Computed values

crystal	symmetry	system	theory	remark	result	measured
tetragonal PbZn₄Se₅	I4/mmm, #139	at 6 GPa	PBE	-	mean density of states in a window of roughly ±0.2 eV centred on E_F 0.188 states/eV per atom	-
trigonal VSn₂S₆	P3̄m1, #164	-	PBE+D3(BJ)	-	lowest optical phonon frequency at Γ (imaginary shown as negative) -154.8 cm⁻¹	-
tetragonal Ba₂ZrSnO₆	P4/mmm, #123	+1% biaxial strain in the (001) plane	PBEsol	-	elastic strain energy 2.681 meV per atom; half-trace of the in-plane stress tensor (compression negative) 3.166 GPa	-
orthorhombic ordered Si₂.₅Ge₀.₅C₂	Imm2, #44	-	TPSS	-	formation energy -0.1 eV per atom	-
cubic ordered Os₂Al₀.₅Ga₀.₅O₄	F4̄3m, #216	-	PET-OMat-S (machine-learned potential)	-	C11 174.2 GPa; C12 113.4 GPa; C44 -36.67 GPa	-
CuPt-type In₀.₅Ga₀.₅P	-	-	PBE	-	lowest optical phonon frequency at Γ (imaginary shown as negative) 64.23 cm⁻¹	-
trigonal CdHgBeTe₃	P3m1, #156	+1.5% uniaxial strain along [1-100]	MACE-MPA-0 (machine-learned potential)	-	V/N 32 Å³ per atom	-
cubic HgMnSi	F4̄3m, #216	on the lattice of AuMnSi	PBE	-	lowest optical phonon frequency at Γ (imaginary shown as negative) 195.2 cm⁻¹	-
InB3N4	P-6m2	-	vdW-DF	doubtful: it includes the strain energy of another functional's geometry	formation energy 0.7 eV per atom	-
trigonal ordered Si₁.₅Ge₀.₅C	P3m1, #156	-	PBE	-	unit-cell edge length a 3.208 angstrom; lattice parameter c 8.834 angstrom; crystal density 3.816 g cm⁻³; ⟨d_NN⟩ 1.986 angstrom	-
orthorhombic germanium monoselenide	-	-	HSE06	-	calculated band-gap energy 1.4 eV	band gap = 1.2 eV (optical)
trigonal W₂MoSe₉	P3̄m1, #164	-	PBEsol	-	calculated band-gap energy 0.0 eV	-
tetragonal ordered Zr₀.₅Ti₀.₅O₂	P4̄m2, #115	at 8 GPa	PBEsol	doubtful	effective mass of electrons 0.94 m0	-
cubic ZrVF₆	Fm3̄m, #225	-	LDA	-	magnetic moment 0.4 μB per atom	-
cubic BaSrZrSnO₆	F4̄3m, #216	+1.5% uniaxial strain along [001]	PBEsol	-	crystal density 6.245 g cm⁻³; ⟨d_NN⟩ 2.227 angstrom; min. Zr–1NN distance 2.063 angstrom; maximum first-shell Zr–neighbour separation r_max 2.096 angstrom; average transverse strain -0.321 %	-
ordered W₀.₅Mo₀.₅VO₅	-	2D form	rev-vdW-DF2	-	ionization potential 5.8 eV	-
tetragonal Ti₃Ta₂Ru₄Cu	P4mm, #99	+1.6% biaxial strain in the (001) plane, other dimensions held	PBEsol	-	⟨d_NN⟩ 2.671 angstrom; min. Ru–1NN distance 2.644 angstrom; maximum first-shell Ru–neighbour separation r_max 3.427 angstrom	-
orthorhombic MnCoB₄	Pmm2, #25	+2.4% biaxial strain in the (001) plane	CHGNet 0.3.0 (machine-learned potential)	-	elastic strain energy 9.967 meV per atom; half-trace of the in-plane stress tensor (compression negative) 8.435 GPa	-
tetragonal NaBiTi₂O₆ (NBT)	P4mm, #99	-	PBE	-	isotropic shear modulus μ (Hill approximation) 21.66 GPa; Young's modulus (Voigt–Reuss–Hill average) 58.24 GPa; C11 196.8 GPa; C12 34.47 GPa; C13 46.71 GPa	-
Co3Ni2Si10	R-3m	-3% uniaxial strain along [1-100], other dimensions held	PET-OMat-S (machine-learned potential)	-	elastic strain energy 10.00 meV per atom; stress along the uniaxial loading direction (positive for tension) -8.572 GPa	-
Ga3AlN4	Cm	-	PET-OMAD-S (machine-learned potential)	-	V/N 11 Å³ per atom	-
BaSrTi2O6	P4/mmm	-	PBE	-	V/N 13 Å³ per atom	-
cubic Fe₃Ag	Pm3̄m, #221	-	PET-OMat-S (machine-learned potential)	-	V/N 13 Å³ per atom	-
CaMn2PAs	P3m1	-	MACE-MPA-0 (machine-learned potential)	-	lowest optical phonon frequency at Γ (imaginary shown as negative) 116.9 cm⁻¹	-